crystal & symmetry & case & method & result & measured \\
\hline
(1 0 0)-oriented Mg₂SnSiP₄ surface & I4̄ & 11.6 Å film & r2SCAN meta-GGA & theoretical smallest direct gap 1.365 eV & - \\
(0 0 1)-oriented silver(I) sulfite surface & P2₁/c & 4.7 Å film & HSE12 & theoretical smallest direct gap 4.661 eV & bulk Ag2SO3 (P21/c): optical gap 3.31 eV (powder, UV-vis diffuse reflectance) \\
(1 0 0)-oriented MgCd₄S₃Te₂ surface & I4̄m2 & 8.6 Å film & HSE06 hybrid DFT & theoretical smallest direct gap 2.100 eV & - \\
(112̄0)-oriented 2H-YCuO₂ surface & - & 8.8 Å film & HISS & theoretical smallest direct gap 3.861 eV & - \\
WMo₂S₅Te & Cm & - & DFT (PBEsol) & theoretical smallest direct gap 1.509 eV & - \\
AgInP₂Se₆ & P3̄1c & atomically thin sheet, 2 layers & r2SCAN+D3(BJ) & theoretical smallest direct gap 1.340 eV & - \\
(112̄0)-oriented Ga₃N₂P surface & P3m1 & 5.1 Å film & HSE06 hybrid DFT & theoretical smallest direct gap 1.934 eV & - \\
WMoSSe3 & P21/m & - & HISS & theoretical smallest direct gap 1.901 eV; hole mass (harmonic mean over directions) 0.778 m_e & - \\
epsilon-indium(II) selenide & - & - & DFT-LDA & theoretical smallest direct gap 0.163 eV & band gap 1.31 eV (4 K, near-band-edge photoluminescence peak) \\
CsRb2LaF6 & C2/m & (010) surface, 14.0 Å film & r2SCAN+SOC & theoretical smallest direct gap 5.915 eV & - \\
GeTe2 & I-42d & (110) surface, 8.3 Å film & DFT (PBEsol) & theoretical smallest direct gap 0.189 eV & - \\
(112̄0)-oriented CsZnAs surface & P6̄m2 & 8.4 Å film & DFT (PBEsol) & theoretical smallest direct gap 1.269 eV & - \\